First-principles data

Ba3SrNi4O8 in Imm2, +1% uniaxial strain along [001], other dimensions held
functional: r2SCAN
remark: doubtful
hole effective mass m_h* harmonically averaged over directions: 1.323 m_0

Al3 In2 N1 P4 in R3m, #160
functional: HSE06
density: 3.679 g/cm³
nearest-neighbor distance averaged over all atoms: 2.266 Å
a-axis length: 3.846 Å
unit cell dimension c: 47.40 Å
avg. NN distance at the In site (4 neighbors): 2.475 Å

TiV2C2 in Immm
functional: MACE-MPA-0 (machine-learned potential)
Voigt–Reuss–Hill shear modulus: 124.4 GPa
Young's modulus E in the Hill approximation: 308.2 GPa
Poisson's ratio (Hill): 0.239
longitudinal wave speed c_L in a polycrystal: 8.359 km/s
speed of sound (shear waves, polycrystal): 4.895 km/s
Debye temperature Θ_D from the average sound velocity: 724.0 K

CoAu2SnIn in P3m1, spins ferromagnetic
functional: PBEsol
magnetization M: 0.2 μ_B/atom

Mn1 Nb1 O6 Sr2 in Fm-3m, #225, I4/mmm before relaxation
functional: r2SCAN
optical reflectivity at a wavelength of 589 nm: 8.745 %
optical extinction coefficient at a wavelength of 589 nm: 0.045
193 nm refractive index: 1.382
optical extinction coefficient at a wavelength of 193 nm: 1.052

C1 Ga1 Nb1 Zr1 in P3m1, #156, P3m1 chemical order, 33% hetero-pairs
functional: r2SCAN
formation energy from the elements: -0.8 eV/atom

ordered Ga0.5Al0.5Sb in Pmm2, #25
functional: TASK
remark: doubtful
electron effective mass: 0.11 m_0

Cd3 Se4 Sn1 in I4/mmm, #139, (001) plane strained biaxially by -2%
functional: PBEsol
average volume per atom: 23 Å³ per atom

Ag3 Ba3 Ca1 Pd3 Sr2 in C2, #5
functional: rev-vdW-DF2
N(E) within ~0.4 eV of E_F: 0.507 states/eV per atom

Fe1 Se2 in C2/m, #12
functional: PBEsol
average volume per atom: 17 Å³ per atom
observed: Fe1 Se2 (Pnnm): volume 16.61 Å³/atom (diffraction)

ZrCr2Se8 in P-3m1, on the lattice of ZrMo2Se8
functional: rVV10
N(E) within ~0.4 eV of E_F: 0.782 states/eV per atom

Nb1 Ru1 in Pm-3m, #221, using the VRu cell parameters
functional: BEEF-vdW
N(E) within ~0.2 eV of E_F: 1.267 states/eV per atom
mean carrier speed at the Fermi energy: 3.925 10⁵ m/s
C11: 342.2 GPa
C12: 478.6 GPa
C44: 131.6 GPa

Cr1 Fe5 In2 in I4/mmm, #139
functional: PBEsol
C13: 136.1 GPa
C33: 217.2 GPa
C44: 97.48 GPa
maximum spin magnetic moment on a single atom: 2.339 Bohr magnetons
Poisson's ratio (Hill): 0.312
longitudinal wave speed c_L in a polycrystal: 4.893 km/s

C1 N1 Rb1 in R3m, #160, using the KCN cell parameters
functional: LDA
hole effective mass m_h* harmonically averaged over directions: 1.944 m_0

Ni3 Si4 Zr2 in P-3m1, #164
functional: LDA
remark: doubtful: the average over energy may be far from the value at the Fermi level itself, and can even change the other way
N(E) within ~0.2 eV of E_F: 0.419 states/eV per atom

Mo6 S8 U1 in R-3, #148
functional: PBEsol+D3(BJ)-ATM
magnetization M: 0.1 μ_B/atom